Within DFT-PBEsol, Pb2SnSSe2 [P-3m1] (+2% biaxial strain in the (10-10) plane, other dimensions held) (remark: without LO-TO splitting) is found to have a maximum zone-center phonon frequency (no LO-TO splitting) of 194 cm⁻¹.
trigonal InGa7Se6S2 [P3m1] was studied in r2SCAN+D3(BJ) (remark: without LO-TO splitting), where its maximum zone-center phonon frequency (no LO-TO splitting) equals 329 cm⁻¹.
rhombohedral GeSi11C2 [R3m] was studied in DFT-PBEsol (remark: without LO-TO splitting), where its maximum zone-center phonon frequency (no LO-TO splitting) equals 723 cm⁻¹.
Within DFT-r2SCAN, AuBO2 [Cc] (on the lattice of AgBO2) (remark: without LO-TO splitting) is found to have a maximum zone-center phonon frequency (no LO-TO splitting) of 1354 cm⁻¹.
trigonal IrPt2Al2 [P-3m1] (P = 20 GPa) was studied in DFT-HSE06 (remark: without LO-TO splitting), where its maximum zone-center phonon frequency (no LO-TO splitting) equals 414 cm⁻¹.
VAu [P4/nmm] (at 16 GPa) was studied in BEEF-vdW (remark: doubtful: the cells may be in different spin or electronic states, so their differences needn't come from the stated change; without LO-TO splitting), where its maximum zone-center phonon frequency (no LO-TO splitting) equals 230 cm⁻¹.
Within DFT-PBEsol, hcp Ni [P63/mmc] (remark: without LO-TO splitting) is found to have a maximum zone-center phonon frequency (no LO-TO splitting) of 307 cm⁻¹.
rhombohedral Hg4S3Te [R3m] (lattice parameters set to Cd4S3Te values) was studied in DFT-r2SCAN (remark: without LO-TO splitting), where its maximum zone-center phonon frequency (no LO-TO splitting) equals 280 cm⁻¹.
orthorhombic Mo3AlGa2Sb3 [Fmm2] (-0.8% isotropic strain within the (100) plane) was studied in DFT-PBEsol (remark: without LO-TO splitting), where its maximum zone-center phonon frequency (no LO-TO splitting) equals 335 cm⁻¹.
orthorhombic Sn2Si2CGe3 [Pmm2] was studied in DFT-PBEsol (remark: without LO-TO splitting), where its maximum zone-center phonon frequency (no LO-TO splitting) equals 481 cm⁻¹.
ScAgO2 [P63/mmc] (at 16 GPa) was studied in PET-OMAD-S (machine-learned potential) (remark: without LO-TO splitting), where its maximum zone-center phonon frequency (no LO-TO splitting) equals 756 cm⁻¹.
Within DFT-HSE06, tetragonal Pb2SSe [I41/amd] (P = 2 GPa) (remark: without LO-TO splitting) is found to have a maximum zone-center phonon frequency (no LO-TO splitting) of 185 cm⁻¹.
L12 Fe3Pt [Pm-3m] (+3% biaxial strain in the (111) plane) was studied in DFT-r2SCAN (remark: without LO-TO splitting), where its maximum zone-center phonon frequency (no LO-TO splitting) equals 284 cm⁻¹.
Sc2TeSe [R3m] was studied in DFT-PBEsol (remark: without LO-TO splitting), where its maximum zone-center phonon frequency (no LO-TO splitting) equals 261 cm⁻¹.
Within r2SCAN+D3(BJ)-ATM, tetragonal LaAgOSe [P4/nmm] (ε_[001] = -1%, uniaxial) (remark: without LO-TO splitting) is found to have a maximum zone-center phonon frequency (no LO-TO splitting) of 438 cm⁻¹.
tetragonal SrHfO3 [I4/mcm] (-0.75% biaxial strain in the (110) plane) was studied in DFT-PBEsol (remark: without LO-TO splitting), where its maximum zone-center phonon frequency (no LO-TO splitting) equals 833 cm⁻¹.
K2Li3I5 [C2/m] (+5.4% shear strain between [001] and [010]) was studied in DFT-PBEsol (remark: without LO-TO splitting), where its maximum zone-center phonon frequency (no LO-TO splitting) equals 317 cm⁻¹.
hexagonal HfB2 (+1.5% isotropic strain within the (10-10) plane) was studied in DFT-r2SCAN (remark: without LO-TO splitting), where its maximum zone-center phonon frequency (no LO-TO splitting) equals 820 cm⁻¹.
Within rev-vdW-DF2, InAl3Sb4 [P3m1] (remark: without LO-TO splitting) is found to have a maximum zone-center phonon frequency (no LO-TO splitting) of 314 cm⁻¹.
Within DFT-PBEsol, orthorhombic NbVO5 [Pmn21] (+2.4% isotropic strain within the (001) plane) (remark: without LO-TO splitting) is found to have a maximum zone-center phonon frequency (no LO-TO splitting) of 978 cm⁻¹.
hexagonal AlS [P63/mmc] was studied in PET-OMAD-S+D3(BJ) (machine-learned potential) (remark: without LO-TO splitting), where its maximum zone-center phonon frequency (no LO-TO splitting) equals 509 cm⁻¹.
YSF [Pnma] (-3% biaxial strain in the (001) plane, other dimensions held) was studied in DFT-r2SCAN (remark: without LO-TO splitting), where its maximum zone-center phonon frequency (no LO-TO splitting) equals 483 cm⁻¹.
Within MACE-MPA-0 (machine-learned potential), GeP2 [Pa-3] (remark: without LO-TO splitting) is found to have a maximum zone-center phonon frequency (no LO-TO splitting) of 464 cm⁻¹.
Within HISS, rock-salt CdS [Fm-3m] (remark: without LO-TO splitting) is found to have a maximum zone-center phonon frequency (no LO-TO splitting) of 128 cm⁻¹. When CdS (F-43m) is measured, the highest zone-centre phonon is 246 cm⁻¹ (film, 4.1 nm, 100 K, in situ resonant Raman).
monoclinic Ca4Cd2SbAsBi2 [Cm] was studied in DFT-PBEsol (remark: without LO-TO splitting), where its maximum zone-center phonon frequency (no LO-TO splitting) equals 234 cm⁻¹.
InBNAs [Amm2] was studied in PET-OMat-S+D3(BJ) (machine-learned potential) (remark: without LO-TO splitting), where its maximum zone-center phonon frequency (no LO-TO splitting) equals 1371 cm⁻¹.
cubic RhSn2 [Fm-3m] was studied in HISS (remark: without LO-TO splitting), where its maximum zone-center phonon frequency (no LO-TO splitting) equals 171 cm⁻¹.
Within DFT-PBEsol, hexagonal FeNi5 [P-6m2] (remark: without LO-TO splitting) is found to have a maximum zone-center phonon frequency (no LO-TO splitting) of 315 cm⁻¹.
Within r2SCAN+D3(BJ), tetragonal Li2ClBr [P-4m2] (P = 2 GPa) (remark: without LO-TO splitting) is found to have a maximum zone-center phonon frequency (no LO-TO splitting) of 423 cm⁻¹.
Within DFT-r2SCAN, tetragonal ZnIn2SiP4 [I-42m] (remark: without LO-TO splitting) is found to have a maximum zone-center phonon frequency (no LO-TO splitting) of 448 cm⁻¹.
NiRh2 [I4/mmm] was studied in DFT-PBEsol (remark: without LO-TO splitting), where its maximum zone-center phonon frequency (no LO-TO splitting) equals 260 cm⁻¹.
Within PET-MAD-S 1.6 (machine-learned potential), cadmoselite (CdSe) (remark: without LO-TO splitting) is found to have a maximum zone-center phonon frequency (no LO-TO splitting) of 184 cm⁻¹.